DFT results

With r2SCAN meta-GGA, we obtain for LaPtSi in I41md a unit-cell parameter a of 4.280 Å, a lattice parameter c of 14.57 Å, a mass density of 9.011 g/cm3, a mean nearest-neighbour (NN) spacing of 2.693 Å, a shortest bond length from La to its first coordination sphere of 3.183 Å and a longest La bond length in the first coordination shell of 3.288 Å. In experiments on it, a = 4.247, c = 14.521 Å (powder XRD).
With r2SCAN meta-GGA, we obtain for Au2CsRbSe4Te2 in C2 (-0.5% [100] uniaxial strain) a unit-cell parameter a of 6.871 Å, a cell length b of 12.94 Å, a lattice parameter c of 7.912 Å, a mass density of 5.744 g/cm3, a mean nearest-neighbour (NN) spacing of 2.681 Å and a shortest bond length from Rb to its first coordination sphere of 3.522 Å.
With r2SCAN meta-GGA, we obtain for As2BaMg2O8 in R-3 (at 3 GPa) a unit-cell parameter a of 4.979 Å, a lattice parameter c of 22.50 Å, a mass density of 4.782 g/cm3, a mean nearest-neighbour (NN) spacing of 1.832 Å, a shortest bond length from Mg to its first coordination sphere of 2.040 Å and a longest Mg bond length in the first coordination shell of 2.070 Å.
Calculations on InPd2Sr in P63/mmc (-0.5% [11-20] uniaxial strain) with r2SCAN meta-GGA yield a unit-cell parameter a of 4.623 Å, a lattice parameter c of 10.29 Å, a mass density of 7.273 g/cm3, a mean nearest-neighbour (NN) spacing of 2.812 Å, a shortest bond length from Sr to its first coordination sphere of 3.107 Å and a longest Sr bond length in the first coordination shell of 3.712 Å.
With DFT (PBEsol), we obtain for NiPt3Ta6 in Amm2 (biaxially strained by -0.75% in the (100) plane) a unit-cell parameter a of 4.680 Å, a cell length b of 4.616 Å, a lattice parameter c of 14.90 Å, a mass density of 17.84 g/cm3, a mean nearest-neighbour (NN) spacing of 2.691 Å and a shortest bond length from Pt to its first coordination sphere of 2.645 Å.
With r2SCAN meta-GGA, we obtain for BeZnSe2 in Pna21 a unit-cell parameter a of 6.585 Å, a cell length b of 7.651 Å, a lattice parameter c of 6.283 Å, a mass density of 4.875 g/cm3, a mean nearest-neighbour (NN) spacing of 2.289 Å and a shortest bond length from Be to its first coordination sphere of 2.233 Å.
Calculations on AuInSn in F-43m with r2SCAN meta-GGA yield a unit-cell parameter a of 6.642 Å, a mass density of 9.758 g/cm3 and a mean nearest-neighbour (NN) spacing of 2.876 Å.
Calculations on Ba2BiLaO6 in C2/m (-1.5% [010] uniaxial strain) with HSE06 hybrid DFT yield a unit-cell parameter a of 10.70 Å, a cell length b of 6.095 Å, a lattice parameter c of 6.278 Å, a mass density of 7.120 g/cm3, a mean nearest-neighbour (NN) spacing of 2.243 Å and a shortest bond length from La to its first coordination sphere of 2.353 Å.
With r2SCAN+D3(BJ), we obtain for CuF3 in C2/m (biaxially strained by -2.4% in the (001) plane) a unit-cell parameter a of 4.877 Å, a cell length b of 8.436 Å, a mass density of 4.305 g/cm3, a mean nearest-neighbour (NN) spacing of 1.884 Å, a shortest bond length from Cu to its first coordination sphere of 1.884 Å and a longest Cu bond length in the first coordination shell of 1.885 Å.
With r2SCAN meta-GGA, we obtain for CNi3 in R-3c (biaxially strained by -1.2% in the (0001) plane) a unit-cell parameter a of 4.496 Å, a lattice parameter c of 13.00 Å, a mass density of 8.235 g/cm3, a mean nearest-neighbour (NN) spacing of 1.862 Å, a shortest bond length from Ni to its first coordination sphere of 1.862 Å and a longest Ni bond length in the first coordination shell of 1.862 Å. In the lab, unstrained CNi3 (rhombohedral, R-3c) shows a = 4.553, c = 12.92 Å (hexagonal axes). In the lab, unstrained CNi3 (trigonal, R-3c) shows a density of 7.957 g/cm³.
Calculations on AsCa2PS6 in R3 with rVV10 yield a unit-cell parameter a of 6.589 Å, a lattice parameter c of 19.51 Å, a mass density of 2.570 g/cm3 and a mean nearest-neighbour (NN) spacing of 2.276 Å.
With HSE06 hybrid DFT, we obtain for MgSe4Zn3 in R3m a unit-cell parameter a of 4.071 Å, a lattice parameter c of 40.02 Å, a mass density of 4.651 g/cm3 and a mean nearest-neighbour (NN) spacing of 2.478 Å.
Calculations on OTi6 in P-31m (+1% [11-20] uniaxial strain) with r2SCAN meta-GGA yield a unit-cell parameter a of 5.099 Å, a lattice parameter c of 4.719 Å, a mass density of 4.705 g/cm3, a mean nearest-neighbour (NN) spacing of 2.089 Å, a shortest bond length from Ti to its first coordination sphere of 2.084 Å and a longest Ti bond length in the first coordination shell of 2.099 Å. Measurements on unstrained OTi6 (P-31m) find a = 5.13, c = 4.74 Å (diffraction).
With r2SCAN meta-GGA, we obtain for Mg3Se4Zn in P-43m (at 10 GPa) a unit-cell parameter a of 5.608 Å, a mass density of 4.277 g/cm3, a mean nearest-neighbour (NN) spacing of 2.400 Å and a mean distance between the magnesium site and the 4 closest atoms of 2.448 Å.
Calculations on IO6PtRb in P312 with r2SCAN meta-GGA yield a unit-cell parameter a of 5.189 Å, a lattice parameter c of 6.408 Å, a mass density of 5.595 g/cm3, a mean nearest-neighbour (NN) spacing of 2.030 Å, a shortest bond length from Rb to its first coordination sphere of 2.868 Å and a longest Rb bond length in the first coordination shell of 2.868 Å.
With r2SCAN meta-GGA, we obtain for L12 CrNi3 in Pm-3m a unit-cell parameter a of 3.528 Å, a mass density of 8.626 g/cm3, a mean nearest-neighbour (NN) spacing of 2.495 Å, a shortest bond length from Cr to its first coordination sphere of 2.495 Å and a longest Cr bond length in the first coordination shell of 2.495 Å.